Computed values

Calculations on Cs2BiCrF6 (I4/mmm) with r2SCAN+U yield a calculated band gap E<sub>g</sub> of 1.73 eV.
Calculations on Cs3PdH5 (P4/mbm) with HSE06 yield a calculated band gap E<sub>g</sub> of 2.99 eV.
Calculations on La2MgZrO6 (P21/c) with HSE06 yield a calculated band gap E<sub>g</sub> of 5.98 eV.
Calculations on delta-RbPbI<sub>3</sub> with HSE06 yield a calculated band gap E<sub>g</sub> of 3.12 eV.
Calculations on Fe<sub>5</sub>Rh<sub>3</sub>O<sub>12</sub> (#1) with r2SCAN+U yield a calculated band gap E<sub>g</sub> of 0.97 eV.
With r2SCAN, we obtain for K<sub>3</sub>Mg<sub>4</sub>H<sub>12</sub> (#229) a calculated band gap E<sub>g</sub> of 0.00 eV.
With optB86b-vdW, we obtain for SnIr<sub>4</sub>Te<sub>7</sub> (#146) a calculated band gap E<sub>g</sub> of 0.00 eV.
In the lab, Ti3Ir (Pm-3n) shows a band gap of 0 eV (A15, a metal, no gap). With r2SCAN, we obtain for A15 Ti3Ir (Pm-3n) a calculated band gap E<sub>g</sub> of 0.00 eV.
Calculations on MnAs<sub>2</sub>O<sub>7</sub> (#5) with r2SCAN yield a calculated band gap E<sub>g</sub> of 1.99 eV.
Calculations on CsGeIBr<sub>2</sub> (#100) with HSE06 yield a calculated band gap E<sub>g</sub> of 0.84 eV.
With HSE06, we obtain for LaLuO<sub>2</sub>F<sub>2</sub> (#4) a calculated band gap E<sub>g</sub> of 6.16 eV.
With r2SCAN, we obtain for Zr3Ta5V16 (P3m1) (no spin) a calculated band gap E<sub>g</sub> of 0.00 eV.
In experiments on CsBa2Nb3O10 (P4/mmm), the band gap is 3.25 eV (powder, diffuse reflectance). Calculations on Dion–Jacobson CsBa<sub>2</sub>Nb<sub>3</sub>O<sub>10</sub> with HSE06 yield a calculated band gap E<sub>g</sub> of 2.77 eV.
With GW (G0W0 from r2SCAN), we obtain for MgSiF<sub>6</sub> (#163) a calculated band gap E<sub>g</sub> of 13.61 eV.
Calculations on TaIr<sub>2</sub>B<sub>2</sub> (#9) with PBE yield a calculated band gap E<sub>g</sub> of 0.00 eV.
With r2SCAN+rVV10, we obtain for Cs<sub>2</sub>CdTe<sub>4</sub> (#122) a calculated band gap E<sub>g</sub> of 1.05 eV.
With HSE06, we obtain for KNd<sub>2</sub>NbO<sub>6</sub> (#12) (remark: 4f levels left out) a calculated band gap E<sub>g</sub> of 5.17 eV.
Calculations on Rb<sub>3</sub>LaSb<sub>2</sub> (#72) with HSE06 yield a calculated band gap E<sub>g</sub> of 1.52 eV.
With HSE06, we obtain for Cs2CdMn2S4 (P42/nnm) a calculated band gap E<sub>g</sub> of 3.51 eV.
Calculations on Ti<sub>2</sub>Nb<sub>7</sub>V (#99) with PBE yield a calculated band gap E<sub>g</sub> of 0.00 eV.
With HSE06, we obtain for Mg2PoTe (Pbam) a calculated band gap E<sub>g</sub> of 2.54 eV.
Calculations on Cu3InS3 (R-3) with r2SCAN yield a calculated band gap E<sub>g</sub> of 0.29 eV.
Calculations on Y<sub>2</sub>MnCrO<sub>7</sub> (#74) with HSE06 yield a calculated band gap E<sub>g</sub> of 2.29 eV.
Calculations on RbAgCdTe<sub>2</sub> (#119) with HSEsol yield a calculated band gap E<sub>g</sub> of 1.64 eV.
Calculations on NaGe<sub>2</sub>N<sub>3</sub> (#36) with DD-r2SCANH with spin-orbit coupling yield a calculated band gap E<sub>g</sub> of 4.24 eV.
Experimentally, Si3N4 (Fd-3m) has a band gap of 4.8 eV (c (cubic)). Calculations on γ-Si<sub>3</sub>N<sub>4</sub> with r2SCAN yield a calculated band gap E<sub>g</sub> of 4.03 eV.
With HSE06, we obtain for KCoO<sub>2</sub> (#129) a calculated band gap E<sub>g</sub> of 3.24 eV.
Calculations on KOsO<sub>2</sub>F<sub>2</sub> (#127) with r2SCAN+rVV10 yield a calculated band gap E<sub>g</sub> of 0.00 eV.
With HSE06, we obtain for La<sub>3</sub>BiSe<sub>3</sub> (#129) a calculated band gap E<sub>g</sub> of 0.00 eV.
Calculations on Te<sub>2</sub>O<sub>2</sub>F<sub>4</sub> (#14) with HSE06 yield a calculated band gap E<sub>g</sub> of 5.08 eV.
With HSE06, we obtain for SiOS (#36) a calculated band gap E<sub>g</sub> of 4.91 eV.
With r2SCAN, we obtain for ScMoOs<sub>2</sub>B<sub>2</sub> (#189) a calculated band gap E<sub>g</sub> of 0.00 eV.